Simulation summary

Q: What does LDA give for Cs2FBr [P4/mmm]?
A: The volume is 36 Å³/atom.

Q: What does LDA give for Ge2 Pd6 Si1 [#143] (ε_biax = +2.4% in the (0001) plane, all other strains zero)?
A: The theoretical energy band gap is 0.0 eV.

Q: What does PBE+U give for F7 Na1 Ni3 [#74]?
A: The theoretical Eg sampled on the k-grid (possibly larger than the full-zone gap, set to 0 when less than 0.1 eV) is 3.90 eV.

Task: estimate the vdW-DF result for Ba2TiO4 (barium orthotitanate) [#139].
Answer: volume 16 Å³/atom
Experimentally, Ba2TiO4 (P21/c) has a volume of 17.65 Å³/atom (diffraction).

Q: What does PBE give for Al3 In1 O8 Zn2 [#8] (biaxially strained by -3% in the (100) plane)?
A: The me* is 0.30 m₀.

Task: estimate the PBE+U result for Eu1 Ga10 Ru2 [#63].
Answer: magnetization M 0.0 Bohr magnetons per atom

Q: What does PBE give for orthorhombic barium titanate?
A: The theoretical energy band gap is 2.3 eV.
In experiments on BaTiO3 (tetragonal, P4mm), the band gap is 3.2 eV.

Task: estimate the PBEsol result for Mg2SnGeO6 [R3].
Answer: theoretical energy band gap 3.2 eV

Task: estimate the PBE result for a sheet of CdSe.
Answer: mean nearest-neighbor separation 2.770 angstrom, thickness excluding van der Waals radii 3.262 angstrom, cell parameter a 3.937 angstrom and average of the 3 shortest interatomic distances from the Cd site 2.808 angstrom

Q: What does MACE-MPA-0 (machine-learned potential) give for Ge2SnSiO8 [Immm]?
A: The arithmetic mean of the Voigt and Reuss shear moduli is 114.8 GPa, the Young's modulus (Voigt–Reuss–Hill average) is 290.9 GPa, the polycrystalline Poisson's ratio ν (Hill average) is 0.267, the isotropic aggregate VP is 7.886 km/s, the transverse wave speed cT in a polycrystalline solid is 4.449 km/s and the ΘD (elastic) is 683.5 K.

Task: estimate the GFN1-xTB (tight binding) result for ordered Sn0.5Ge0.5 [#160] (biaxially strained by +0.8% in the (0001) plane).
Answer: E_strain 1.265 meV/atom and mean in-plane stress (negative in compression) 0.773 GPa

Q: What does PBE+D3(BJ) give for S4 Sn1 Ti1 [#164]?
A: The lowest optical phonon frequency at Γ (imaginary shown as negative) is 32.13 cm-1.

Task: estimate the GLLB-SC result for Al3 As1 Ga1 P3 [#8] (biaxially strained by +1% in the (001) plane).
Answer: harmonic mean of the directional hole effective masses 0.316 m₀

Task: estimate the MACE-MPA-0 (machine-learned potential) result for As1 S1 Sb1 Te2 [#6].
Answer: lowest optical phonon frequency at Γ (imaginary shown as negative) -78.28 cm-1

Task: estimate the r²SCAN result for Ba2 F1 Ni1 O3 [#129].
Answer: highest spin magnetic moment among all atomic sites 1.050 μB

Q: What does HSE06@PBE give for Ba1 C2 Cd1 Cl2 N2 S2 [#6]?
A: The theoretical lowest direct bandgap is 3.604 eV.